DFT results

crystal  symmetry  case  method  remark  result  observed
CoAg  R-3m  (11-20) surface, 8.1 Å film  DFT-PBE  -  ⟨dNN⟩ 2.506 Å; film thickness t from the outermost nuclear positions 7.123 Å; minimum interatomic distance 2.286 Å  -
TaMoS2Se2  P3m1  P substituting for Se (next to 3 Mo), 1 in 8  optB88-vdW  -  average DOS within approximately ±0.4 eV of the Fermi level 0.476 states/eV per atom  -
α-TiCl3  R-3  sheet, 1 layer  PBE+D3(BJ)  -  cleavage energy Ecl 0.2 J/m^2  -
MoReS2Te2  Imm2  -  r2SCAN+rVV10  -  average DOS within approximately ±0.4 eV of the Fermi level 0.372 states/eV per atom  -
SrRu2As2  I4/mmm  (100) surface, 4.2 Å film  DFT-PBE  -  work function φ 4.1 eV  -
elemental silicon  -  (001) facet, slab thickness 4.1 Å, H-passivated  HSE06@PBE  -  EA 3.1 eV  -
CuSnO2  P4mm  2D slab, 1-layer-thick film  SevenNet-l3i5 (machine-learned potential)  doubtful: it includes the strain energy of another functional's geometry  ΔEf -0.8 eV atom⁻¹  -
β-gallium(II) selenide  -  neutral Se self-interstitial, supercell of 32 atoms  HSE06@PBE  -  calculated max. energy gap near EF 1.372 eV; calculated HOMO-LUMO energy gap ΔEHL 1.372 eV  undoped GaSe (P63/mmc): band gap 2.0 eV
PdPtTe2  R3m  (11-20) facet, t_film = 4.0 Å  DFT (LDA)  -  calculated bandgap 0.3 eV  -
FePt2Ni  Pmmm  -  DFT-PBE  -  net spin moment 1.1 μ_B/atom  -
tantalum monophosphide  I41md  -  PET-MAD-S 1.6 (machine-learned potential)  -  bulk modulus B 170 GPa  bulk modulus 225 GPa (synchrotron XRD in a diamond anvil cell)
Hf2TiCN2  P3m1  (11-20) facet, t_film = 4.7 Å  DFT-r2SCAN  -  specific surface energy 3.4 J/m^2  -
Ca2AgSi  -  (010)-oriented film, ca. 8 Å thick, in the ordered crystal's own setting, outermost Ag sites occupied by Au  DFT (LDA)  -  calculated bandgap 0.0 eV  -
BaAl2P2  P63/mmc  -  DFT (LDA)  -  average DOS within approximately ±0.4 eV of the Fermi level 0.120 states/eV per atom  -
γ-cuprous iodide  -  (110) facet, t_film = 10.6 Å  DFT-PBEsol  -  ⟨dNN⟩ 2.541 Å; film thickness t from the outermost nuclear positions 8.773 Å; minimum interatomic distance 2.516 Å  -
La2In9Ga3  Cm  -  DFT-PBEsol  -  average distance from In to its 5 nearest neighbors 2.955 Å; average distance from Ga to its 5 nearest neighbors 2.811 Å  -
Al2NP  R3m  (11-20) surface, 6.9 Å film  rSCAN  -  EA 3.8 eV  -
tantalum(V) oxide  Cmmm  (010) facet, t_film = 19.5 Å  PBE0@PBE  -  E_vac − E_VBM 7.2 eV  -
PbSnI4  P2/m  2D slab, 1-layer-thick film  PBE+D3(BJ)  -  calculated min. direct gap 2.595 eV  -
In2Al2S5O  C2  (100) facet, t_film = 18.1 Å  DFT-PBEsol  -  ⟨dNN⟩ 2.223 Å; film thickness t from the outermost nuclear positions 16.74 Å; minimum interatomic distance 1.897 Å  -
germanium(II) sulfide  R3m  (11-20) facet, t_film = 3.8 Å  DFT-PBE  -  EA 3.9 eV  GeS (Pnma): electron affinity 4.11 eV (photoemission ionisation energy minus band gap)
Si3H  -  neutral H monovacancy in a sheet, supercell of 32 atoms  DFT-PBEsol  -  EA 4.3 eV  -
La3Y3TaNbO14  P1  -  TPSS  doubtful: it includes the strain energy of another functional's geometry  La3Y3Ta2O14–La3Y3Nb2O14 mixing energy (Pm endmembers as reference) 0.005 meV/atom  -
MnP-type PtGe  Pnma  (100) surface, 11.4 Å film  DFT-PBE  -  work function φ 4.7 eV  -